Simulation summary

## InGa₂N₃ (I-4m2, #119), biaxial ε_∥ = +1%, (001) plane
DFT-PBEsol results
lattice parameter a: 3.315 angstrom
unit-cell edge length c: 13.91 angstrom
ρ: 6.436 g/cm3
mean NN distance: 1.996 angstrom
minimum first-shell distance around N: 1.967 angstrom
longest N–X distance (X = first-shell neighbor): 2.137 angstrom

## ZnTe (F-43m)
rev-vdW-DF2 results
volume per atom: 28.9 A^3/atom
experiment: volume = 28.22 Å³/atom (diffraction)

## cubic gallium monoarsenide, uniaxially strained by +1% along [111]
GFN1-xTB (tight binding) results
volume per atom: 24.2 A^3/atom
experiment: unstrained GaAs (F-43m): volume = 22.59 Å³/atom (diffraction)

## Ga₄AlSb₅ (Imm2, #44)
DFT-PBE results
computed band gap: 0.00 eV
experiment: Al0.2Ga0.8Sb (alloy, F-43m): band gap = 0.94 eV (300 K, cast ingot, p-type 8.6e17 to 2.8e18 cm-3, optical)